Computed values

orthorhombic CdSn₃O₄ (space group Pmm2, No. 25), P = 3 GPa | PBE+D3(BJ) (remark: doubtful) | density of states within about 0.2 eV of the Fermi level: 0.110 states/eV per atom
CaMnFeP2 (space group I-4m2), +2% biaxial strain in the (001) plane | WC | density of states within about 0.2 eV of the Fermi level: 0.819 states/eV per atom | energy relative to the unstrained cell: 10.36 meV/atom | mean in-plane stress, positive in tension: 5.843 GPa
rhombohedral SnTiN₂ (space group R3̄m, No. 166), P = 15 GPa | GGA-PBE (remark: doubtful) | density of states within about 0.2 eV of the Fermi level: 0.164 states/eV per atom
cubic HfC (space group Fm3̄m, No. 225), lattice fixed to that of NbC | GGA-PBEsol | density of states within about 0.2 eV of the Fermi level: 0.137 states/eV per atom | shear modulus (Hill average): 238.6 GPa | Young's modulus (Hill average): 589.6 GPa | elastic constant C11: 808.0 GPa | elastic constant C12: 153.7 GPa | elastic constant C44: 192.7 GPa; vs measured: unstrained HfC (B1 NaCl, Fm-3m): C12 = 114 GPa (298 K); unstrained HfC (Fm-3m): shear modulus = 193 GPa (polycrystal, 298 K, C/Hf 0.967, adjusted to zero porosity), C11 = 500 GPa, C44 = 180 GPa; unstrained HfC (rock salt, Fm-3m): Young's modulus = 424 GPa
monoclinic Ta₂Nb₂AsBi₃ (space group C2, No. 5), under biaxial strain of +1% in the (001) plane | DFT-LDA | density of states within about 0.2 eV of the Fermi level: 0.287 states/eV per atom | mean in-plane stress, positive in tension: 3.028 GPa
ZnSiN2 (space group P-6m2) | r2SCAN+D3(BJ) | density of states within about 0.2 eV of the Fermi level: 0.255 states/eV per atom | mean Fermi velocity: 5.115 10⁵ m/s
CsCl-type RuTi | GGA-PBEsol | density of states within about 0.2 eV of the Fermi level: 0.269 states/eV per atom | mean Fermi velocity: 6.657 10⁵ m/s
fcc Ru | GGA-PBE | density of states within about 0.2 eV of the Fermi level: 1.113 states/eV per atom | mean Fermi velocity: 6.639 10⁵ m/s
trigonal WMoN₂ (space group P3m1, No. 156), under biaxial strain of -3% in the (101̄0) plane | DFT-LDA (remark: doubtful: the average over energy may be far from the value at the Fermi level itself, and can even change the other way) | density of states within about 0.2 eV of the Fermi level: 0.620 states/eV per atom
trigonal TaWMo (space group P3m1, No. 156) | GGA-PBE | density of states within about 0.2 eV of the Fermi level: 0.479 states/eV per atom | mean Fermi velocity: 7.079 10⁵ m/s
hexagonal TaNbN₂ (space group P6̄m2, No. 187), ε_[112̄0] = +1.5%, uniaxial | GGA-PBE | density of states within about 0.2 eV of the Fermi level: 0.075 states/eV per atom | energy relative to the unstrained cell: 3.742 meV/atom | uniaxial stress, positive in tension: 7.322 GPa
hexagonal WCr₃N₄ (space group P6̄m2, No. 187) | GGA-PBEsol (remark: doubtful) | density of states within about 0.2 eV of the Fermi level: 0.685 states/eV per atom
tetragonal SiPdGe (space group P4/nmm, No. 129) | DFT-LDA | density of states within about 0.2 eV of the Fermi level: 0.462 states/eV per atom
cubic NiSi₂ (space group Fm3̄m, No. 225) | r²SCAN | density of states within about 0.2 eV of the Fermi level: 0.271 states/eV per atom | mean Fermi velocity: 6.749 10⁵ m/s
trigonal FeCo₂Si₆ (space group P3̄m1, No. 164) | GGA-PBEsol | density of states within about 0.2 eV of the Fermi level: 0.504 states/eV per atom
Sn2CS2 (space group I4/mmm) | r2SCAN+rVV10 | density of states within about 0.2 eV of the Fermi level: 0.262 states/eV per atom
orthorhombic NbNiSi₄ (space group F222, No. 22), P = 8 GPa | GGA-PBEsol | density of states within about 0.2 eV of the Fermi level: 0.680 states/eV per atom
SrNi2BiP (space group I4mm) | DFT-LDA | density of states within about 0.2 eV of the Fermi level: 0.806 states/eV per atom
tetragonal WMoO₆ (space group P4/mmm, No. 123) | DFT-LDA (remark: doubtful) | density of states within about 0.2 eV of the Fermi level: 0.126 states/eV per atom
rock salt LaS (space group Fm3̄m, No. 225), P = 6 GPa | GGA-PBE | density of states within about 0.2 eV of the Fermi level: 0.443 states/eV per atom | mean Fermi velocity: 8.874 10⁵ m/s
NbAl2 (space group I4/mmm) | r²SCAN | density of states within about 0.2 eV of the Fermi level: 0.609 states/eV per atom | mean Fermi velocity: 5.234 10⁵ m/s
hexagonal Co₄MgGe (space group P6̄m2, No. 187), P = 5 GPa | GGA-PBE (remark: doubtful) | density of states within about 0.2 eV of the Fermi level: 1.582 states/eV per atom
dyscrasite (Ag₃Sb) (space group Pmm2, No. 25), under biaxial strain of -2% in the (100) plane | GGA-PBE | density of states within about 0.2 eV of the Fermi level: 0.302 states/eV per atom | mean in-plane stress, positive in tension: -1.212 GPa
tetragonal TaVN₂ (space group P4/mmm, No. 123) | WC | density of states within about 0.2 eV of the Fermi level: 0.688 states/eV per atom | mean Fermi velocity: 5.065 10⁵ m/s | spin polarisation near the Fermi level: 24.05 % | largest spin moment on one atom: 0.694 μB